When As2 Mg1 Zn2 [#164] is calculated with optB86b-vdW, the volume is 19.1 Å³ per atom.
We ran r²SCAN on Bi1 In1 O6 Te1 [#149] and found that its volume is 13.8 Å³ per atom.
When Pt3 Sc2 Ti1 [#123] is calculated with r²SCAN, the volume is 17.1 Å³ per atom.
When Cu1 Sb3 Sc2 [#11] (NM calculation) is calculated with r2SCAN+rVV10, the volume is 22.6 Å³ per atom.
We ran r²SCAN on alpha-ditantalum carbide and found that its volume is 13.8 Å³ per atom. As measured, it has a volume of 13.77 Å³/atom (293 K, diffraction).
We ran r²SCAN on Co3Pt7 [C2/m] and found that its volume is 14.2 Å³ per atom.
When zinc diselenide [#113] is calculated with r²SCAN, the volume is 25.7 Å³ per atom.
We ran r²SCAN on As5 O14 Sc1 [#14] (NM calculation) and found that its volume is 13.6 Å³ per atom.
We ran r²SCAN on In1 N2 Sc1 [#33] and found that its volume is 14.9 Å³ per atom.
When Nb4MoSe2S2 [C2/m] is calculated with r²SCAN, the volume is 17.7 Å³ per atom.
We ran r2SCAN+rVV10 on Be1 Mo1 Ru1 [#46] and found that its volume is 12.1 Å³ per atom.
We ran r²SCAN on Ge1 N3 Ti4 [#194] and found that its volume is 11.1 Å³ per atom.
We ran r2SCAN+U on Co1 F1 Li2 O2 [#164] and found that its volume is 7.9 Å³ per atom.
When KIn2Se2 [R-3m] is calculated with r2SCAN+rVV10, the volume is 32.1 Å³ per atom.
When Bi2 Sn1 Te4 [#166] is calculated with r2SCAN+rVV10, the volume is 34.1 Å³ per atom.
We ran r²SCAN on C4 Hf4 Zr1 [#12] and found that its volume is 14.1 Å³ per atom.
When Zn2CoV2O8 [Cmce] is calculated with r2SCAN+U, the volume is 11.1 Å³ per atom.
We ran r²SCAN on Gd2 Li1 O6 Ru1 [#14] and found that its volume is 11.5 Å³ per atom.
We ran r2SCAN+U on Sr8V6O19 [C2] and found that its volume is 12.8 Å³ per atom.
We ran r2SCAN+rVV10 on As1 Ca1 [#189] and found that its volume is 26.0 Å³ per atom. When As1 Ca1 (P-62m) is measured, the volume is 26.39 Å³/atom (diffraction).
We ran r2SCAN+U on Cu4 Mg2 O21 V6 [#1] and found that its volume is 13.4 Å³ per atom.
We ran r2SCAN+rVV10 on Bi1 Sn3 Te4 [#166] and found that its volume is 31.8 Å³ per atom.
We ran r²SCAN on Sc2 Y1 [#166] and found that its volume is 27.6 Å³ per atom.
When As1 P3 Si2 Zn2 [#5] is calculated with r²SCAN, the volume is 19.5 Å³ per atom.